{"compound": "tetragonal Ga2PAs", "space_group": "P-4m2", "method": "HSE", "calculated band gap [eV]": 2.09, "experimental value": "Ga2PAs (alloy, F-43m): band gap 2.0 eV (300 K)"}
{"compound": "rock-salt germanium monoselenide", "space_group": "Fm-3m", "method": "GGA-PBEsol", "volume [Å³ per atom]": 21.5, "experimental value": "GeSe (Pnma): volume 22.91 Å³/atom (diffraction)"}
{"compound": "tetragonal RuNiAl2", "space_group": "P4/mmm", "system": "-0.5% uniaxial strain parallel to [100]", "method": "GGA-PBEsol", "density of states within about 0.2 eV of the Fermi level [states/eV per atom]": 0.347, "mean Fermi velocity [10⁵ m/s]": 5.331, "energy relative to the unstrained cell [meV/atom]": 0.186, "uniaxial stress, positive in tension [GPa]": -1.083}
{"compound": "hexagonal TiHfGe2", "space_group": "P-6m2", "method": "GGA-PBEsol", "lowest optical phonon at the zone centre (negative if imaginary) [cm⁻¹]": 80.84}
{"compound": "cubic tungsten silicide", "space_group": "Fm-3m", "method": "WC", "volume [Å³ per atom]": 16.7, "experimental value": "WSi2 (I4/mmm): volume 13.48 Å³/atom (diffraction)"}
{"compound": "NbW2MoSi8", "space_group": "P2/m", "system": "+0.5% biaxial strain in the (010) plane", "method": "LDA", "density of states within about 0.4 eV of the Fermi level [states/eV per atom]": 0.214, "energy relative to the unstrained cell [meV/atom]": 0.901, "mean in-plane stress, positive in tension [GPa]": 2.170}
{"compound": "monoclinic AlBAs2", "space_group": "C2/m", "system": "keeping the AlBSb2 lattice", "method": "rev-vdW-DF2", "mean distance to the nearest neighbour [Å]": 2.173, "mean distance from the As site to its first shell of neighbours [Å]": 2.157}
{"compound": "orthorhombic PtAgCuAl", "space_group": "Pmmm", "system": "+1.2% uniaxial strain parallel to [001]", "method": "GGA-PBE", "density of states within about 0.2 eV of the Fermi level [states/eV per atom]": 0.376, "energy relative to the unstrained cell [meV/atom]": 0.828, "uniaxial stress, positive in tension [GPa]": 1.544}
{"compound": "tetragonal beryllium selenate", "space_group": "I-4", "method": "GGA-PBEsol", "static permittivity": 5.0}
{"compound": "monoclinic Sn5Si6", "space_group": "C2/c", "system": "at 6 GPa", "method": "GGA-PBE", "calculated band gap [eV]": 0.00}
{"compound": "MnNiB2P2", "space_group": "Pm", "system": "-2.4% biaxial strain in the (010) plane", "method": "MACE-MPA-0 (machine-learned potential)", "volume [Å³ per atom]": 10.2}
{"compound": "orthorhombic HfRuNbN3", "space_group": "Imm2", "system": "at 16 GPa", "method": "GGA-PBEsol", "density of states within about 0.2 eV of the Fermi level [states/eV per atom]": 0.309}
{"compound": "cubic Li2MgCd", "space_group": "Fm-3m", "method": "PET-MAD-S 1.6 (machine-learned potential)", "volume [Å³ per atom]": 18.2}
{"compound": "hexagonal Ti3C2Ge", "space_group": "P63/mmc", "system": "at 1.5 GPa", "method": "r²SCAN", "change in volume [%]": -0.778}
{"compound": "hexagonal zinc germanium dinitride", "space_group": "P-6m2", "method": "PBE+D3(BJ)", "remark": "without LO-TO splitting", "top optical phonon [cm⁻¹]": 659, "experimental value": "ZnGeN2 (Pna21): highest zone-centre phonon 785.9 cm⁻¹ (single crystal, polarized micro-Raman)"}
{"compound": "rhombohedral Sn4S7Se", "space_group": "R3m", "system": "+3.6% isotropic strain within the (0001) plane", "method": "HSE", "calculated band gap [eV]": 1.56}
{"compound": "rhombohedral CoCu", "space_group": "R-3m", "system": "+0.75% uniaxial strain parallel to [11-20]", "method": "MEAM (force field)", "volume [Å³ per atom]": 11.6}
{"compound": "triclinic SiGeO4", "space_group": "P1", "system": "at 4 GPa", "method": "SevenNet-l3i5 (machine-learned potential)", "remark": "doubtful: it relaxed to a cell whose proportions differ from the given one's by over 8%", "volume [Å³ per atom]": 15.0}
{"compound": "trigonal CdZnS2", "space_group": "P3m1", "system": "uniaxial [1-100] strain of +1.5%, laterally clamped", "method": "HSE06@PBE", "calculated band gap [eV]": 2.22}
{"compound": "orthorhombic Er2HoMn11C4", "space_group": "Cmmm", "method": "GGA-PBE", "lattice constant a [Å]": 5.162, "lattice constant b [Å]": 8.863, "lattice constant c [Å]": 9.591}
{"compound": "K3Cl2Br", "space_group": "I4/mmm", "method": "GGA-PBEsol", "calculated band gap [eV]": 4.67}
{"compound": "trigonal neodymia", "space_group": "P-3m1", "system": "+1.5% isotropic strain within the (0001) plane", "method": "LAK", "largest spin moment on one atom [μB]": 2.720, "experimental value": "unstrained Nd2O3 (trigonal A-type, P-3m1): ordered moment 1.87 μB (ceramic, for Nd, 0.28 K, neutron powder diffraction)"}
{"compound": "tetragonal PbTiO3", "space_group": "P4mm", "method": "rev-vdW-DF2", "energy of formation [eV per atom]": -2.55, "experimental value": "formation enthalpy -1194 kJ/mol (298 K, Kubaschewski's thermochemical tables)"}
{"compound": "monoclinic HfZr3C4", "space_group": "C2/m", "system": "+3% isotropic strain within the (010) plane", "method": "RPBE", "density of states within about 0.2 eV of the Fermi level [states/eV per atom]": 0.150, "energy relative to the unstrained cell [meV/atom]": 33.91, "mean in-plane stress, positive in tension [GPa]": 13.09}
{"compound": "rhombohedral PbFe2TiO6", "space_group": "R3", "system": "keeping the PbFe2SnO6 lattice", "method": "GGA-PBEsol", "net moment [μB per atom]": 0.00}
{"compound": "tetragonal W2MoGe3Si3", "space_group": "I4mm", "system": "+2% isotropic strain within the (001) plane", "method": "revTPSS", "energy relative to the unstrained cell [meV/atom]": 16.48, "mean in-plane stress, positive in tension [GPa]": 9.129}
{"compound": "orthorhombic BaHgGeSe4", "space_group": "Ama2", "method": "GGA-PBEsol", "hole mass (harmonic mean over directions) [m_e]": 0.742}
{"compound": "orthorhombic RhCo3", "space_group": "Cmmm", "system": "+0.8% isotropic strain within the (010) plane", "method": "MACE-MPA-0 (machine-learned potential)", "volume [Å³ per atom]": 12.1}
{"compound": "trigonal HfTi4Se10", "space_group": "P-3m1", "system": "+1.6% (0001) biaxial strain, out-of-plane dimension fixed", "method": "GGA-PBE", "remark": "doubtful: the average over energy may be far from the value at the Fermi level itself, and can even change the other way", "density of states within about 0.4 eV of the Fermi level [states/eV per atom]": 0.286}
{"compound": "hexagonal diamond elemental silicon", "space_group": "P63/mmc", "system": "+3% isotropic strain within the (0001) plane", "method": "EDIP (force field)", "remark": "without LO-TO splitting", "top optical phonon [cm⁻¹]": 625, "experimental value": "unstrained Si (4-layer polytype, P63/mmc): highest zone-centre phonon 516 cm⁻¹ (powder, Raman at room temperature)"}
{"compound": "monoclinic SnGe3SSe3", "space_group": "Pm", "system": "uniaxial [001] strain of +3%, laterally clamped", "method": "rev-vdW-DF2", "hole mass (harmonic mean over directions) [m_e]": 0.297, "energy relative to the unstrained cell [meV/atom]": 3.146, "uniaxial stress, positive in tension [GPa]": 1.398}
{"compound": "Na3PaF8", "space_group": "I4/mmm", "system": "+1.2% uniaxial strain along [001]", "method": "GGA-PBEsol", "remark": "doubtful", "hole mass (harmonic mean over directions) [m_e]": 3.095}